DFT results

1. B19 NbPt: r²SCAN atomic volume 16.2 Å^3/atom
2. CaMgScWO6 (space group Cm): HSE ΔHf -2.74 eV per atom
3. CaLuS2 (space group P4/mmm): PET-MAD-S 1.6 (machine-learned potential) stiffness matrix element C44 31.64 GPa, VRH Poisson's ratio 0.266, longitudinal wave speed cL in a polycrystal 5.077 km/s, vt (polycrystal) 2.867 km/s, elastic-constant Debye temperature TD 344.3 K
4. 1T-VTe2 (space group P-3m1), -1.5% biaxial strain in the (0001) plane: MS0 near-Fermi-level density of states (DOS, window half-width ≈ 0.2 eV) 0.500 states/eV per atom, mean magnitude of the group velocity on the Fermi surface 3.199 10⁵ m/s, near-EF spin polarization 60.99 %, maximum local spin moment 1.575 μ_B
5. Sr2CN2I2 (space group C2/m): PBE0 calculated bandgap energy 5.76 eV
6. ZnSiO3 (space group R-3c): GGA-PBEsol (remark: without LO-TO splitting) highest-frequency Γ mode without LO–TO splitting 1021 cm^-1
7. LaSe2 (space group C2/m): HSE calculated bandgap energy 2.00 eV [lab value: LaSe2 (P21/c): band gap = 1.06 eV (film, optical transmission)]
8. AlGa2NO7 (space group Cm): optB88-vdW mh* (harmonic average over directions) 2.710 mₑ
9. K2LiGaF6 (space group Fm-3m): MS2 calculated bandgap energy 7.05 eV
10. Cs2NaWF6 (space group Fm-3m): r2SCAN-L atomic volume 17.0 Å^3/atom
11. Pd3Cu (space group P6_3/mmc): HSE atomic volume 14.3 Å^3/atom
12. PdAu2Sn4 (space group R-3m): r2SCAN+SOC near-Fermi-level density of states (DOS, window half-width ≈ 0.2 eV) 0.401 states/eV per atom
13. La2Si3 (space group Imm2): GGA-PBEsol (remark: doubtful) direction-averaged resistivity scaling figure of merit (ρ0λ) 61.16 10⁻¹⁶ Ω m²
14. KPS2 (space group P-3m1): PET-OMat-S+D3(BJ) (machine-learned potential) lowest zone-center optical phonon frequency (negative if imaginary) -140.0 cm^-1
15. HfGe5N8 (space group F-43m): mBEEF atomic volume 10.5 Å^3/atom
16. FeAlGa (space group Fdd2): SOGGA calculated bandgap energy 0.16 eV
17. ordered Al0.5Ga0.5Se0.5S0.5 (space group Pm): HSE06+D3 calculated bandgap energy 2.25 eV
18. zinc-blende InP (space group F-43m): GGA-PBEsol arithmetic mean of the Voigt and Reuss shear moduli 32.37 GPa, Young's modulus E in the Hill approximation 83.59 GPa, stiffness matrix element C11 94.55 GPa, stiffness matrix element C12 52.78 GPa, stiffness matrix element C44 43.43 GPa [lab value: shear modulus = 33 GPa, Young's modulus = 95 GPa (polycrystal), C11 = 102.2 GPa (zinc blende, 300 K), C12 = 57.6 GPa (cubic ZnS structure), C44 = 45.6 GPa (zincblende, 300 K)]
19. YAlF6 (space group Fm-3m), biaxially strained by +3% in the (001) plane: GGA-PBEsol atomic volume 16.6 Å^3/atom
20. LaPtIrGe2 (space group I-4m2): LAK near-Fermi-level density of states (DOS, window half-width ≈ 0.2 eV) 0.774 states/eV per atom
21. ordered BaZr0.5Ti0.5O3 (space group Fm-3m), +1.5% axial strain along [111] at fixed cross-section: r2SCAN0+SOC calculated minimum direct energy gap 4.841 eV
22. ZnCl2 (space group I-42d): GGA-PBEsol static dielectric constant ε0 5.2
23. HfFe5 (space group F-43m), at 5 GPa: HSE lowest zone-center optical phonon frequency (negative if imaginary) 164.0 cm^-1
24. YCoP2 (space group I-4m2): GGA-PBEsol atomic volume 16.0 Å^3/atom
25. RbKAuAs (space group P2_1/m): DSH calculated bandgap energy 2.04 eV
26. AgSb2 (space group P-3m1): PBEsol+D3 atomic volume 23.8 Å^3/atom
27. Zr2NiIn (space group P4/mmm): GGA-PBEsol lowest zone-center optical phonon frequency (negative if imaginary) 96.96 cm^-1
28. BaAuZnIn (space group R3m): r²SCAN a-axis lattice constant 4.598 Å, lattice parameter c 18.23 Å, ρ 7.678 g/cm³, mean distance to the closest neighbouring atom 2.950 Å
29. ordered Sn0.25Si0.25Ge0.5 (space group R3m), biaxially strained by -3% in the (0001) plane: GGA-PBEsol lattice strain Δd/d0 of the (0001) planes 1.569 %
30. ScYAlN3 (space group P-3m1): GGA-PBEsol stiffness matrix element C33 428.9 GPa, stiffness matrix element C44 125.1 GPa, VRH Poisson's ratio 0.248, longitudinal wave speed cL in a polycrystal 8.565 km/s, vt (polycrystal) 4.959 km/s, elastic-constant Debye temperature TD 731.6 K
31. TaNbPt3 (space group Cmcm): PET-OMAD-S (machine-learned potential) arithmetic mean of the Voigt and Reuss shear moduli 102.2 GPa, Young's modulus E in the Hill approximation 266.1 GPa, VRH Poisson's ratio 0.301, longitudinal wave speed cL in a polycrystal 4.453 km/s, vt (polycrystal) 2.375 km/s, elastic-constant Debye temperature TD 315.2 K
32. Zr2N2Se (space group P6_3/mmc): HISS lowest zone-center optical phonon frequency (negative if imaginary) 73.78 cm^-1